hybrid DFT (HSE06) gives NdBiO2Cl2 in P4mm a lattice thermal conductivity (LTC) along the highest-LTC direction, HSE06-BTE, 300 K of 3.72 W m⁻¹ K⁻¹.
r2SCANh predicts that chalcopyrite AgInS2 in I-42d has a volume per atom of 24.6 A^3/atom. In experiments on AgInS2 (I-42d), the volume is 24.16 Å³/atom (diffraction).
DFT (r2SCAN) gives monoclinic Pt3Si a width of the photon-energy interval showing hyperbolic behaviour of 0.00 eV, a C*_ab of 5, a L* of 80, an a* (CIE 1976 L*a*b*) of -1, a b* component in CIE L*a*b* color space of 4 and a lowest plasma energy ħω_p over all polarisations of 2.03 eV.
DFT (r2SCAN) gives the (001) surface of tetragonal Al8 Mn4 Tb1 in I4/mmm an E_surf of 1.72 J/m^2.
hybrid DFT (HSE06) predicts that monoclinic Cu2 Fe1 Na3 O6 in C2/m (temperature: 300) (remark: without scattering by spins, k-mesh untested) has a lattice thermal conductivity (LTC) along the highest-LTC direction, HSE06-BTE, 300 K of 15.78 W m⁻¹ K⁻¹, a directionally averaged lattice thermal conductivity κ_L of the isotopically pure crystal at 300 K from the HSE06 phonon BTE of 12.51 W m⁻¹ K⁻¹, an a-axis lattice thermal conductivity at 300 K (BTE, HSE06) of 15.78 W m⁻¹ K⁻¹, a bb component of the lattice thermal conductivity tensor at 300 K (BTE with HSE06 force constants) of 13.55 W m⁻¹ K⁻¹ and a component of the lattice thermal conductivity tensor along c at 300 K (DFT-HSE06, BTE) of 8.75 W m⁻¹ K⁻¹.
DFT (r2SCAN) gives the (001) surface of monoclinic Cu2 Si1 Te3 in Cc (remark: may be polar) an E_surf of 0.39 J/m^2.
r2SCAN+rVV10 predicts that orthorhombic In2 Ni1 Tb1 in Cmcm has an E_form of -0.56 eV/atom.
DFT (r2SCAN) predicts that hexagonal Ga1 Ir3 U2 in P63/mmc has a highest magnetic moment on any atom of 1.67 μB, a saturation magnetization of 0.43 T, a magnitude of the spin polarization at the Fermi level of 25 % and a ferromagnetic stabilization energy relative to the lowest competing magnetic order of 11 meV per magnetic atom.
hybrid DFT (HSE06) predicts that γ-SeO2 has a computed smallest direct band-gap energy E_g,dir of 5.28 eV.
phonons alone in r2SCAN, at 300 K predicts that SrAg5 in P6/mmm has an electron mean free path λ at 300 K (r2SCAN, with any SOC correction) of 16.3 nm and a resistivity due to electron-phonon scattering at 300 K of 7.53 μΩ cm.
Boltzmann equation in r2SCAN+rVV10 predicts that Cu2AlBSe4 in I-4 has a κ_ph anisotropy ratio (max/min, 300 K, r2SCAN-BTE) of 1.07, a smallest principal value of the lattice thermal conductivity tensor at 300 K from the Boltzmann transport equation with r²SCAN of 5.44 W m⁻¹ K⁻¹, a mode-averaged phonon linewidth normalized by frequency at 300 K in r2SCAN with van der Waals corrections of 1.7 % and a Tr(κ_L)/3 at 300 K from DFT (r2SCAN) and the Boltzmann transport equation of 5.56 W m⁻¹ K⁻¹.
DFT (r2SCAN) gives BaCa2P2 in P-3m1 an E_form of -1.36 eV/atom.
DFT (r2SCAN) predicts that SrBi6V4O20 in P-1 has an E_form of -2.11 eV/atom.
r2SCAN+U predicts that the (11-26) surface of rhombohedral F3 Li1 V1 in R3c (remark: may be polar) has an E_surf of 0.93 J/m^2.
DFT (r2SCAN) gives BiZnO2Cl in P21/m a high-frequency dielectric constant ε_∞ (r2SCAN) of 4.29.
hybrid DFT (HSE06) gives Ag2ZnSiTeSe3 in Cm a computed band gap of 1.13 eV.
r2SCAN+rVV10 gives tetragonal In2 S2 Se1 in I41md an E_form of -0.67 eV/atom.
DFT (r2SCAN) gives tetragonal Pt4 Si3 Sr2 Zn1 in P-4m2 a volume per atom of 18.6 A^3/atom.
hybrid DFT (HSE06) predicts that orthorhombic Al2 O5 Sr2 in Pbca has a computed band gap of 5.91 eV.
an optimally tuned hybrid (PBE-based) predicts that Cd3Te2Se in Cc has a tuned amount of Fock exchange in the short range of 35.1 % and a spread of the Wannier function used for tuning of 3.38 Å².
DFT (r2SCAN) predicts that the (211) surface of ScTiRu2 in Fm-3m has a vacuum work function of 3.73 eV.
DFT (r2SCAN) gives cubic Pb1 S2 in Fd-3m a shear modulus G of 19 GPa and a Young's modulus E of 47 GPa.
AMSET without the carriers' screening of phonons (r2SCAN's bands fitted to HSE06's, with spin-orbit coupling) gives chalcopyrite ZnSnP2 in I-42d a fraction of hole scattering due to polar phonons in the pure crystal at 900 K of 85 %, a thermoelectric power factor (PF) anisotropy ratio, best/worst axis, with hole doping optimized for the best axis (AMSET, T = 900 K) of 1.1, a maximum p-type power factor along the best axis at 900 K from AMSET of 70.6 μW/(cm K²), a hole conductivity σ_p from AMSET (10¹⁹ holes/cm³, 900 K) of 68 S/cm and a μ_h (p = 10¹⁹ cm⁻³, 900 K, AMSET) of 42 cm²/Vs.
r2SCAN+U predicts that tetragonal O4 Ti1 W1 in I41/amd has a net magnetic moment μ of 0.33 μ_B/atom.